{"formula": "K₂CaCdP₂ (potassium calcium cadmium phosphide)", "sg": "P-4m2", "xc": "LDA", "formation energy per atom [eV/atom]": -0.73}
{"formula": "Zn₃Ga₃Te₂SeI₃", "sg": "P31m", "xc": "rVV10", "second-order elastic constant C13 [GPa]": 12.99, "second-order elastic constant C33 [GPa]": 29.80, "second-order elastic constant C44 [GPa]": 8.67, "Poisson's ratio (Hill)": 0.279}
{"formula": "CdPb₂HgSTe₃", "sg": "Pm", "xc": "PET-OMAD-S (machine-learned potential)", "formation energy per atom [eV/atom]": -0.24}
{"formula": "Sc4As3Se", "sg": "Cmmm", "xc": "r2SCAN", "crystallographic density D_x [g cm⁻³]": 4.905, "mean nearest-neighbour (NN) spacing [Å]": 2.714, "unit-cell parameter a [Å]": 7.745, "length of lattice vector b [Å]": 10.93, "c-axis length [Å]": 3.866, "mean bond length between the As site and its 6 nearest neighbours [Å]": 2.722}
{"formula": "MgZn₂O₃ (magnesium zinc oxide)", "sg": "I-4m2", "case": "biaxially strained by -1% in the (001) plane", "xc": "LDA", "average volume per atom [Å^3/atom]": 11.4}
{"formula": "In₂AlN₃ (indium aluminum nitride)", "sg": "P3m1", "case": "external pressure of 5 GPa", "xc": "B1WC", "calculated lowest direct bandgap [eV]": 1.510}
{"formula": "K₂PtS₂ (potassium platinum sulfide)", "sg": "Cmc2₁", "xc": "r2SCAN", "average volume per atom [Å^3/atom]": 24.9, "experiment": "K2PtS2 (Immm): volume 23.82 Å³/atom (diffraction)"}
{"formula": "Y₂MnNi₃Ge₄ (yttrium manganese nickel germanide)", "sg": "C222", "xc": "PBEsol", "bulk modulus [GPa]": 135}